Computed values

formula, symmetry, system, functional, result, experiment
Ba4CoAu, C2/m, -, MACE-MPA-0 (machine-learned potential), polycrystalline shear modulus in the Voigt-Reuss-Hill approximation 5.67 GPa; Young's modulus (Voigt–Reuss–Hill average) 14.65 GPa; Hill-averaged Poisson ratio 0.291; polycrystalline longitudinal sound velocity 2.020 km/s; polycrystalline transverse sound velocity 1.096 km/s; θD^el 100.8 K, -
WAlGe, I4mm, -, r²SCAN, lattice parameter along the a axis 3.267 Å; lattice constant c 8.425 Å; ρ_calc 10.47 g/cm^3; mean NN distance 2.681 Å, -
Hf2AuAl, I4/mmm, -, LDA, volume 18 A^3/atom, -
tilasite (CaMgAsO4F), -, -, SevenNet-0 (machine-learned potential), volume 13 A^3/atom, volume = 12.11 Å³/atom (diffraction)
Sr2SiGeH12, R-3m, -, PBEsol, conduction-band effective mass 0.29 m_e, -
ordered TlGaSe1.5S0.5, Fmm2, -, PBEsol, heat of formation -0.5 eV per atom, -
paramelaconite (Cu4O3), -, "uniaxial strain ∥ [100]: +1.5%, transverse dimensions constant", r²SCAN, calculated electronic band gap 0.0 eV, "Cu4O3 (I41/amd): band gap = 1.5 eV (film, optical absorption)"
Hf6PtAl2, P-62m, -, TASK, DOS near EF (about ±0.2 eV) 0.617 states/eV per atom, -
HfNi4S4, I-42m, ε_biax = +0.5% in the (110) plane, PBEsol, "DOS near EF (about ±0.2 eV) 0.819 states/eV per atom; strain energy 0.368 meV atom⁻¹; average in-plane normal stress (+ tensile, − compressive) 0.722 GPa", -
Ga6As3P2Sb, Cm, "uniaxial strain ∥ [001]: +3%, transverse dimensions constant", LC-ωPBE, calculated electronic band gap 4.9 eV, -
Cs2NaMnClF5, I4mm, -, r²SCAN, heat of formation -2.8 eV per atom, -
Ga8N4As3Sb, P3m1, -, PET-OMAD-S (machine-learned potential), heat of formation -0.1 eV per atom, -